DFT results

GFN1-xTB (tight binding) run on SiC3 (space group #44) finished: volume per atom = 8.4 Å^3/atom
PBE+D3 run on AlIn5N2Sb4 (space group #6) finished: volume per atom = 26.8 Å^3/atom
PET-OMAD-S (machine-learned potential) run on Sn (space group Ia-3) finished: volume per atom = 31.3 Å^3/atom; vs measured: Sn (I41/amd): volume 27.05 Å³/atom (diffraction)
PET-OMAD-S (machine-learned potential) run on SnPb4Se5 (space group #166) finished: volume per atom = 28.0 Å^3/atom
MACE-MPA-0+D3(BJ) (machine-learned potential) run on Ge2N2O (space group #36) finished: volume per atom = 13.8 Å^3/atom; vs measured: volume 13.68 Å³/atom (diffraction)
LAK run on Ag4GdLi3 (space group #229) finished: volume per atom = 21.2 Å^3/atom
PET-OMat-S (machine-learned potential) run on Ga4P3As (space group #38) finished: volume per atom = 21.6 Å^3/atom
DFT-PBE run on PrCdMg2 (space group #225) finished: volume per atom = 24.6 Å^3/atom